First-principles data

DFT (PBE) gives the (010) facet of ordered Cd0.4Hg0.6Se0.4Te0.6 (Cm, #8) (thickness t = 6.9 Å) an ionization energy of 5.2 eV. DFT (PBE) gives Ti4Pt3NiSi8 (Pm) a DOS within ~0.4 eV of EF of 0.585 states/eV per atom. r2SCAN meta-GGA predicts that the (010) facet of Ti3CN2 (Cmmm, #65) (thickness t = 6.4 Å) has a DOS within ~0.2 eV of EF of 0.272 states/eV per atom. HSE06@PBE predicts that Bi2Se3 (Pnma) has a calculated E_gap of 1.4 eV. Experimentally, Bi2Se3 (phase not stated) has a band gap of 0.3 eV (direct). DFT (PBE) predicts that B20 CoSi (P213) has a unit-cell edge length a of 4.429 Å, a D_calc of 6.654 g/cc, a mean distance to the closest neighbouring atom of 2.316 Å and a min. internuclear distance of 2.316 Å. Experimentally, it has a = 4.444 Å (cubic chiral B20 (FeSi type), single crystal, 300 K, single-crystal X-ray diffraction) and a density of 6.56 g/cm³ (300 K). PET-MAD-S 1.6 (machine-learned potential) predicts that ordered TiSi0.5Ge0.5 (C2/m, #12) has a compression modulus of 124 GPa. DFT (PBE) predicts that Rb2PdC2 (P-3m1) has a volume per atom of 28 Å³ per atom. Measurements on Rb2PdC2 (P-3m1) find a volume of 26.30 Å³/atom (diffraction). DFT (PBEsol) gives Ti substituting for Nb in YNbO4 (P2/c) (1 in 4) a calculated largest energy gap near the Fermi level of 3.394 eV and a calculated HOMO-LUMO energy gap ΔEHL of 0.000 eV. Experiment gives undoped YNbO4 (monoclinic fergusonite, C2/c) a band gap of 4.55 eV (powder, UV-vis diffuse reflectance).